Crystal & Symmetry & Case & Theory & Remark & Result & measured \\
\hline
InAlPAs & P3m1 & - & r2SCAN+D3(BJ) & - & calculated energy band gap 1.69 eV & - \\
Ru$_{2}$InSn & P4/mmm & - & HSE06 & - & C$_{33}$ 340.7 GPa; C$_{44}$ 102.4 GPa; polycrystalline Poisson's ratio ν (Hill average) 0.281; longitudinal acoustic velocity (polycrystalline average) 5.469 km/s; polycrystalline transverse sound velocity 3.019 km/s; θ$_{D}$ from elastic constants 396.4 K & - \\
KHI$_{2}$ & I4/mcm & ε$_{biax}$ = -1.5% in the (001) plane & PBEsol+D3(BJ) & - & strain energy E$_{s}$ 1.852 meV/atom; average in-plane stress (tensile positive) -0.575 GPa & - \\
HfNbF6 & Fm-3m & - & LDA & doubtful: a missing or small moment may come from starting with too little spin, or none & atomic volume 16.9 A^3/atom & - \\
LaYPtRh & Amm2 & - & r2SCAN & - & formation enthalpy -1.07 eV per atom & - \\
Cr$_{3}$MnSn$_{2}$ & P4mm & - & vdW-DF2 & - & C$_{33}$ 184.2 GPa; C$_{44}$ 61.59 GPa; polycrystalline Poisson's ratio ν (Hill average) 0.326; longitudinal acoustic velocity (polycrystalline average) 5.136 km/s; polycrystalline transverse sound velocity 2.610 km/s; θ$_{D}$ from elastic constants 350.4 K & - \\
Ga$_{2}$AlPAs$_{2}$ & I$\bar{4}$m2 & - & PET-OMat-S (machine-learned potential) & - & isotropic shear modulus μ (Hill approximation) 41.19 GPa; Hill-averaged Young's modulus 102.4 GPa; C$_{11}$ 129.2 GPa; C$_{12}$ 23.01 GPa; C$_{13}$ 47.09 GPa; C$_{33}$ 105.1 GPa & - \\
LaAuPdGe$_{2}$ & I$\bar{4}$m2 & - & PBEsol & - & atomic volume 19.6 A^3/atom & - \\
MgCd2AsClI2 & Pm & - & r2SCAN+SOC & - & atomic volume 34.8 A^3/atom & - \\
LiN$_{3}$ & C2/m & - & r2SCAN+D3(BJ) & - & direction-averaged optical dielectric constant 2.795; isotropically averaged refractive index n(λ → ∞) 1.672 & - \\
Cd$_{2}$HgZn$_{3}$Se$_{6}$ & P3m1 & - & PBEsol & - & lowest q = 0 optical phonon frequency ν$_{opt}$ (minus sign if imaginary) 19.86 1/cm; average lattice thermal conductivity at 300 K 2.118 W/m-K; lattice thermal conductivity perpendicular to the c axis at 300 K 2.557 W/m-K; isotopically pure lattice thermal conductivity κ$_{pure}$ at 300 K, averaged over x, y and z 2.155 W/m-K & - \\
In$_{4}$P$_{3}$Sb & Pmm2 & - & HSE06 & - & lowest q = 0 optical phonon frequency ν$_{opt}$ (minus sign if imaginary) 47.90 1/cm & - \\
BaSrCdAs$_{2}$ & Cmc2$_{1}$ & - & PBEsol & without LO-TO splitting & maximum zone-center phonon frequency (no LO-TO splitting) 175 1/cm & - \\
Nb$_{2}$Se & P4/nmm & - & optB86b-vdW & - & DOS within ~0.4 eV of E$_{F}$ 0.603 states/eV per atom & - \\
Co$_{3}$N & P6$_{3}$22 & - & optB86b-vdW & - & net spin moment 0.62 μB/atom & - \\
LiZrNO & Pmmn & at the lattice parameters of LiTiNO & r2SCAN & doubtful: a control may not isolate what it is meant to, or may not be quite as described & calculated lowest direct bandgap 1.168 eV & - \\
RbLi2Bi & R-3m & - & WC & - & compression modulus 15 GPa & - \\
HfZrBr$_{5}$Cl & Cm & - & HSE06+D3(BJ) & - & formation enthalpy -1.76 eV per atom & - \\
cubic Cs$_{2}$NaAlF$_{6}$ & Fm$\bar{3}$m & ε$_{biax}$ = -1% in the (001) plane & PET-OMat-S (machine-learned potential) & - & strain energy E$_{s}$ 0.300 meV/atom; average in-plane stress (tensile positive) -0.300 GPa & - \\
Co2Ir2Sb4TeSe3 & P1 & - & PBEsol & - & isotropic shear modulus μ (Hill approximation) 83.49 GPa; Hill-averaged Young's modulus 206.5 GPa; frequency of the highest optical mode at Γ in the computed cell 281.6 1/cm; mixing enthalpy with respect to R3 Ir$_{4}$Sb$_{4}$TeSe$_{3}$ and R3 Co$_{4}$Sb$_{4}$TeSe$_{3}$ 3.978 meV/atom; polycrystalline Poisson's ratio ν (Hill average) 0.237; longitudinal acoustic velocity (polycrystalline average) 4.971 km/s & - \\
ScYO3 & R-3 & - & PBEsol & - & formation enthalpy -3.63 eV per atom & - \\
Zn$_{3}$PI$_{3}$ & Pm & - & r2SCAN & - & a-axis lattice constant 6.915 angstrom; lattice parameter b 4.139 angstrom; lattice parameter c 7.347 angstrom; density ρ 4.800 g/cm3; mean nearest-neighbor separation 2.472 angstrom; lattice angle β of the conventional cell 90.12 degrees & Zn3PI3 (disordered defect zincblende, F-43m): density = 4.87 g/cm³ \\
Pt2Si & I4/mmm & - & PBEsol & - & atomic volume 15.3 A^3/atom & volume = 15.49 Å³/atom (diffraction) \\
post-perovskite MgSiO$_{3}$ & - & - & r2SCAN & - & formation enthalpy -2.87 eV per atom & MgSiO3 (enstatite, Pbca): formation enthalpy = -1545.6 kJ/mol (298.15 K) \\
Al$_{3}$C & R$\bar{3}$m & - & PBEsol & - & a-axis lattice constant 3.056 angstrom; lattice parameter c 19.84 angstrom; density ρ 2.887 g/cm3; mean nearest-neighbor separation 2.255 angstrom & - \\
TaWMo$_{2}$P$_{4}$ & Pmm2 & - & r2SCAN & - & electron-phonon coupling strength λ 0.312; electronic MFP λ$_{e}$ (T = 300 K) 7.439 nm & - \\
ScLi$_{2}$Sb & P4/mmm & - & PET-OMAD-S (machine-learned potential) & - & C$_{44}$ 38.23 GPa; polycrystalline Poisson's ratio ν (Hill average) 0.152; longitudinal acoustic velocity (polycrystalline average) 4.977 km/s; polycrystalline transverse sound velocity 3.187 km/s; θ$_{D}$ from elastic constants 386.8 K & - \\
Co2PdPt5 & I4/mmm & -1.2% uniaxial strain along [001] & MACE-MPA-0 (machine-learned potential) & - & lowest q = 0 optical phonon frequency ν$_{opt}$ (minus sign if imaginary) 50.36 1/cm & - \\
SrMnSn & P4/nmm & at the lattice parameters of BaMnSn & rVV10 & - & net spin moment 0.00 μB/atom & - \\
InGa$_{3}$Al$_{4}$N$_{8}$ & P3m1 & - & LDA & - & formation enthalpy -1.09 eV per atom & - \\
In$_{2}$TeS & Pmn2$_{1}$ & - & r2SCAN & without LO-TO splitting & maximum zone-center phonon frequency (no LO-TO splitting) 306 1/cm & - \\
Ga5N2PSbAs & Cm & - & HLE17 & - & DOS within ~0.2 eV of E$_{F}$ 0.122 states/eV per atom & - \\